First-principles data

Sr3O2(SO4) [Ccce] was studied in r2SCAN+rVV10, where its computed band gap equals 4.2 eV.

CrAgAl2 [Pm] was studied in r2SCAN meta-GGA, where its computed band gap equals 0.0 eV.

MoMn4C2 [P21] was studied in r2SCAN meta-GGA, where its computed band gap equals 0.0 eV.

Within r2SCAN+rVV10, AlC3N5 [Pmmn] is found to have a computed band gap of 1.6 eV.

LiMnSiO4 [Pc] was studied in HSE06 hybrid DFT, where its computed band gap equals 2.5 eV.

NiW2O7 [P-1] was studied in r2SCAN+U+rVV10, where its computed band gap equals 2.9 eV.

Experimentally, AgF2 (alpha-AgF2, Pbca) has a band gap of 2.2 eV (ceramic, spectroscopic ellipsometry). silver(II) fluoride (AgF2) [P41212] was studied in r2SCAN meta-GGA, where its computed band gap equals 0.8 eV.

Within HSE06+D3, AgInO(AsO4) [P-1] is found to have a computed band gap of 2.4 eV.

In experiments on DyVO4 (I41/amd), the band gap is 3.72 eV (powder, diffuse reflectance). dysprosium vanadate (DyVO4) [Pbcn] was studied in HSE06 hybrid DFT (remark: 4f levels left out), where its computed band gap equals 4.4 eV.

Within r2SCAN meta-GGA, Cr2MnGe [P-42m] is found to have a computed band gap of 0.0 eV.

CaLaMgTaO6 [Pc] (start: HSE06) was studied in GW (G0W0@HSE06), where its computed band gap equals 7.0 eV.

BaTi(BO3)2 [R-3] was studied in HSE06 hybrid DFT, where its computed band gap equals 4.2 eV.

CuSc2O4 [P4/mmm] was studied in r2SCAN meta-GGA, where its computed band gap equals 0.0 eV.

Ga6AlAs7 [R3m] was studied in HSE06 hybrid DFT, where its computed band gap equals 1.5 eV.

Sr2VO4F [Pc] was studied in r2SCAN meta-GGA, where its computed band gap equals 3.9 eV.

Al6Ge [Fm-3m] was studied in r2SCAN meta-GGA, where its computed band gap equals 0.0 eV.